DFT results

Q: What does vdW-DF-C09 give for Ag7In (Fm-3m, cubic)?
A: The volume is 17.2 Å³/atom.

Task: estimate the DFT (PBEsol) result for BeCd3STe3 (P3m1, trigonal).
Answer: volume 29.0 Å³/atom

Q: What does r²SCAN0 give for Cd3SeTe5Zn3 (P3m1, trigonal) (at a pressure of 2 GPa)?
A: The volume is 29.4 Å³/atom.

Task: estimate the GFN1-xTB (tight binding) result for AlAs3Ga3P (Pmm2, orthorhombic) (+3% (001) biaxial strain).
Answer: volume 23.7 Å³/atom

Q: What does r²SCAN50 give for Hg2S2Se3Zn3 (R3m, rhombohedral)?
A: The volume is 23.6 Å³/atom.

Q: What does r²SCAN+rVV10 give for HfN4Ta2Zr (Pmm2, orthorhombic)?
A: The volume is 11.1 Å³/atom.

Q: What does DFT (PBEsol) give for InGeS (P4/nmm)?
A: The volume is 20.6 Å³/atom.

Task: estimate the DFT (PBEsol) result for MoNb2Ru (Fm-3m, cubic).
Answer: volume 15.8 Å³/atom

Q: What does r²SCAN+D3(BJ) give for NH4At (Imm2)?
A: The volume is 16.6 Å³/atom.

Q: What does GFN1-xTB (tight binding) give for Al5AsP4 (I-4, tetragonal) (at a pressure of 1 GPa)?
A: The volume is 21.1 Å³/atom.

Q: What does DFT (PBEsol) give for Al2As3Ga (Imm2, orthorhombic) (at a pressure of 3 GPa)?
A: The volume is 22.1 Å³/atom.

Task: estimate the hybrid DFT (HSE06) result for C4SiTi2V (P3m1, trigonal) (uniaxial strain ∥ [11-20]: -0.5%).
Answer: volume 11.8 Å³/atom

Q: What does MACE-MPA-0 (machine-learned potential) give for Ba2CaNbO9SrTa (P3m1, trigonal)?
A: The volume is 16.0 Å³/atom.

Task: estimate the PET-MAD-S 1.6 (machine-learned potential) result for Mg2O4Pt (Imma, orthorhombic).
Answer: volume 11.1 Å³/atom

Task: estimate the MACE-MPA-0+D3(BJ) (machine-learned potential) result for bismuth sulfoiodide (P21/m, monoclinic) (remark: doubtful: it relaxed to a cell whose proportions differ from the given one's by over 8%).
Answer: volume 33.0 Å³/atom
Experimentally, BiSI (Pnma) has a volume of 29.62 Å³/atom (diffraction).

Task: estimate the PBEsol+D3 result for CaMgSn (F-43m, cubic).
Answer: volume 28.8 Å³/atom
Experimentally, CaMgSn (Pnma) has a volume of 26.68 Å³/atom (diffraction).

Task: estimate the DFT (r2SCAN) result for Föppl-structure lithium peroxide.
Answer: volume 7.9 Å³/atom
Measurements on it find a volume of 8.47 Å³/atom (diffraction).

Task: estimate the MACE-MPA-0+D3(BJ) (machine-learned potential) result for As2O2S3Sr2 (C2/m, monoclinic).
Answer: volume 19.8 Å³/atom

Task: estimate the DFT (r2SCAN) result for ZnAl2SeS3 (Cm).
Answer: volume 21.5 Å³/atom

Q: What does DFT (r2SCAN) give for antiperovskite OSnSr3 (Pm-3m, cubic)?
A: The volume is 27.4 Å³/atom.

Task: estimate the hybrid DFT (HSE06) result for Co5Cu6Pt (P-62m, hexagonal) (remark: doubtful).
Answer: volume 12.3 Å³/atom

Task: estimate the vdW-DF-cx result for Au4ScY (C2/m, monoclinic).
Answer: volume 19.1 Å³/atom

Task: estimate the PET-OMat-S (machine-learned potential) result for Cu3RhSc2Si4 (C222, orthorhombic).
Answer: volume 15.0 Å³/atom

Task: estimate the DFT (PBEsol) result for BaS3Sr2 (P-3m1, trigonal).
Answer: volume 28.3 Å³/atom

Task: estimate the HISS result for C6HfTa2V3 (P4/mmm, tetragonal).
Answer: volume 10.1 Å³/atom

Task: estimate the DFT (PBEsol) result for As2BeP2Pb2Zn (P1, triclinic).
Answer: volume 23.2 Å³/atom

Task: estimate the DFT (PBEsol) result for Al3Cu4Ga (P4/mmm, tetragonal).
Answer: volume 13.1 Å³/atom

Q: What does DFT (r2SCAN) give for HgIn2SeTe3 (Cm, monoclinic)?
A: The volume is 34.6 Å³/atom.

Q: What does r²SCAN+SOC give for La2SiZn (Pmc21, orthorhombic)?
A: The volume is 26.6 Å³/atom.

Q: What does hybrid DFT (HSE06) give for GeSi4 (I-4m2, tetragonal) (at a pressure of 1.5 GPa)?
A: The volume is 20.3 Å³/atom.

Q: What does SevenNet-l3i5 (machine-learned potential) give for BaPtTe6 (P-1)?
A: The volume is 43.8 Å³/atom.

Q: What does PET-MAD-S 1.6 (machine-learned potential) give for Mg2Pb3S3Se2 (R3m, rhombohedral)?
A: The volume is 24.1 Å³/atom.